With r²SCANh, we obtain for Be2GeSiAs4 in I-4 a calculated energy band gap of 1.32 eV.
With HSE06, we obtain for Co4AgRu5 in P4/mmm (-1% uniaxial strain along [100]) a calculated energy band gap of 0.00 eV.
Calculations on tetragonal In2 O5 Pb3 Se1 in P4/mmm with EV93 yield a calculated energy band gap of 0.35 eV.
With LDA, we obtain for tetragonal Co1 Pt4 in I4/mmm (in the ferromagnetic phase) a calculated energy band gap of 0.00 eV.
With HSE06+D3(BJ), we obtain for monoclinic Cl4 P3 Sb1 Zn4 in Cm a calculated energy band gap of 1.45 eV.
Calculations on hexagonal As1 Ga2 Te1 in P6$_{3}$/mmc with HSE12 yield a calculated energy band gap of 0.00 eV.
With LDA, we obtain for trigonal S6 Sn1 V1 Zr1 in P3m1 a calculated energy band gap of 0.00 eV.
With AM05, we obtain for orthorhombic Bi1 Ca2 In1 S5 in Cmc2$_{1}$ a calculated energy band gap of 1.55 eV.
Calculations on trigonal Cl6 K1 Ni1 Rh1 in P312 with PBEsol+DMFT yield a calculated energy band gap of 2.33 eV.
Calculations on monoclinic Pb6 S1 Se1 Te4 in Cm (biaxially strained by -3% in the (100) plane) with HSE06 yield a calculated energy band gap of 0.90 eV.
Calculations on orthorhombic Ag2 Ba1 Se2 Si1 Te2 in Fmm2 with SCAN yield a calculated energy band gap of 0.62 eV.
With HSE06, we obtain for hexagonal Au1 Sb1 Zn1 in P6$_{3}$mc (biaxially strained by -3% in the (0001) plane) a calculated energy band gap of 0.00 eV.
Calculations on orthorhombic As2 Hg1 in Pna2$_{1}$ (same cell size and shape as ZnAs$_{2}$) with HSE06 yield a calculated energy band gap of 1.34 eV.
With WC, we obtain for rhombohedral Al1 Nb3 Ru4 in R$\bar{3}$m (same cell size and shape as Nb$_{3}$Ru$_{4}$In) a calculated energy band gap of 0.00 eV.
Calculations on cubic O6 Ru1 Sr2 Ti1 in Fm$\bar{3}$m with optB86b-vdW yield a calculated energy band gap of 0.00 eV.
With TASK, we obtain for tetragonal Ni1 P2 Ru1 Ti2 in I$\bar{4}$2d a calculated energy band gap of 0.68 eV.
With r²SCAN, we obtain for orthorhombic Ge4 Se5 Sn1 in Immm a calculated energy band gap of 0.00 eV.
Calculations on rhombohedral Ag1 Al4 in R$\bar{3}$m (-3.6% [1$\bar{1}$00] uniaxial strain) with optB86b-vdW yield a calculated energy band gap of 0.00 eV.
Calculations on InGa6N7 in R3m with r²SCAN yield a calculated energy band gap of 1.06 eV.
With PBEsol0, we obtain for tetragonal Cd2 Cu1 Ga1 S4 in I$\bar{4}$2m (-0.5% [001] uniaxial strain) a calculated energy band gap of 2.48 eV.
With PBEsol+DMFT, we obtain for tetragonal Co4 P1 Si3 Y2 in P4mm (-1% [110] uniaxial strain) a calculated energy band gap of 0.00 eV.
With PBEsol, we obtain for tetragonal Co1 Fe1 Nb2 Zr2 in P42$_{1}$2 a calculated energy band gap of 0.00 eV.
Calculations on zincblende cobalt mononitride (biaxially strained by +1% in the (110) plane) with PBEsol yield a calculated energy band gap of 0.00 eV.
In the lab, unstrained GaTaO4 (P2/c) shows a band gap of 4.61 eV (powder, diffuse reflectance). Calculations on wolframite-type gallium tantalate in P2/c (biaxially strained by +2% in the (010) plane) with PBEsol yield a calculated energy band gap of 3.28 eV.
With r²SCAN+D3(BJ), we obtain for ErSeBr in Pmmn (remark: not the ground state) a calculated energy band gap of 1.04 eV.
Calculations on trigonal O6 Sb1 Y1 Zr1 in P$\bar{3}$1m with HSE06 yield a calculated energy band gap of 3.64 eV.
With HISS, we obtain for cubic Ca3 O1 Zn1 in Pm$\bar{3}$m (biaxially strained by +1% in the (110) plane) a calculated energy band gap of 0.00 eV.
Calculations on orthorhombic Ba1 Cd3 O4 in Cmmm with HSE06 (remark: doubtful) yield a calculated energy band gap of 0.84 eV.
Calculations on monoclinic C$_{26}$H$_{20}$N$_{2}$O$_{4}$S$_{4}$ in C2/c with DD-PBE0 yield a calculated energy band gap of 2.37 eV.
Calculations on InGa7Se7S in P3m1 (at 3 GPa) with HSE06@PBE yield a calculated energy band gap of 1.52 eV.
Calculations on 1T-CrTe2 in P-3m1 with r²SCAN+SOC yield a calculated energy band gap of 0.00 eV.
Calculations on hexagonal Na1 Nb1 S2 in P$\bar{6}$m2 with HSE06 yield a calculated energy band gap of 0.99 eV.